zincite (ZnO), -3% biaxial strain parallel to (10-10), zero out-of-plane strain by HSE06 hybrid DFT → calculated bandgap energy 2.62 eV; vs measured: unstrained ZnO (wurtzite, P63mc): band gap = 3.2 eV
Hf2CuGa (Amm2) by HSE06 hybrid DFT → calculated bandgap energy 0.00 eV
InKS (Cmcm) by HSE06 hybrid DFT → calculated bandgap energy 0.00 eV
YOF (Pnma) by B1WC → calculated bandgap energy 7.12 eV; vs measured: YOF (R-3m): band gap = 7.2 eV (powder)